C12H8Hg2I4N6 (P-1): calculated and measured properties

Volume: calculated: r2SCAN+rVV10 15.31 Å³/atom | experiment: 16.13 Å³/atom (298 K, diffraction)